Calculations on Tl2LiCrH6 in P-3m1 with PBEsol yield an atomic volume of 12 Å3/atom.

Calculations on Au5Cu4Bi in P3m1 with HSE06 yield an atomic volume of 18 Å3/atom.

Calculations on intermetallic ScZr4TiSn4 in P4/m with HISS+SOC yield an atomic volume of 22 Å3/atom.

With HSE06, we obtain for gold aluminum gallium oxide (Au2AlGaO4) in R-3m an atomic volume of 12 Å3/atom.

With LDA, we obtain for B1 zinc sulfide (started as R-3m) an atomic volume of 15 Å3/atom. Experimentally, ZnS (8-layer polytype, P63mc) has a volume of 19.71 Å³/atom (diffraction).

With r²SCAN, we obtain for intermetallic TiNiGa in P-62m an atomic volume of 14 Å3/atom. As measured, it has a volume of 14.08 Å³/atom (diffraction).

With PBEsol, we obtain for Sr6Ca6SnSi5 in P-6 (-1.5% biaxial strain in the (0001) plane) an atomic volume of 29 Å3/atom.

With HSE06, we obtain for HfIrNi in Cmcm an atomic volume of 16 Å3/atom.

Calculations on Cu3AsSeS3 in Aem2 with PBEsol yield an atomic volume of 19 Å3/atom.

With HISS, we obtain for intermetallic Pt8Li in I4/mmm an atomic volume of 15 Å3/atom.

Calculations on nickel silver copper germanide (NiAgCu12Ge2) in Imm2 (-2.4% biaxial strain in the (001) plane) with r²SCAN yield an atomic volume of 12 Å3/atom.

Calculations on intermetallic Mg2Ni2Ga3 in C2/m with SevenNet-l3i5 (machine-learned potential) yield an atomic volume of 16 Å3/atom.